CaAu5 [F-43m] by RPBE → N(E) within ~0.2 eV of E_F 0.315 states/eV per atom
B1 zirconium carbide by rev-vdW-DF2 (remark: without LO-TO splitting) → highest phonon wavenumber at q = 0 (without LO–TO splitting) 421 1/cm; vs experimental value: zone-centre TO phonon 13 THz (zone-centre optical mode, TO and LO not distinguished)
NiFe [No. 221], pressure: 7.5 GPa by revPBE → volume per atom 11.4 Å³ per atom; vs experimental value: NiFe (P4/mmm) at ambient pressure: volume 11.49 Å³/atom (diffraction)
B27 iron monoboride, biaxially strained by -2% in the (001) plane by revPBE → calculated electronic band gap 0.00 eV; vs experimental value: unstrained FeB (Pnma): band gap 0 eV (a metal, no gap)
AlIn3P4 [P-43m] by PBEsol → ΔH_f -0.30 eV atom⁻¹
W2Mo2BP [No. 4], uniaxial [100] strain of +0.5% by PBEsol → N(E) within ~0.4 eV of E_F 0.543 states/eV per atom, strain energy per atom 0.372 meV/atom, uniaxial stress (tension positive) 1.809 GPa
TiVO4 [No. 14], biaxially strained by +1.5% in the (001) plane by r2SCAN → highest spin magnetic moment among all atomic sites 0.988 Bohr magnetons
HfGeO4 (hafnium germanate) [No. 59] by PBEsol → directional harmonic mean hole mass ⟨1/m_h*⟩⁻¹ 1.556 m₀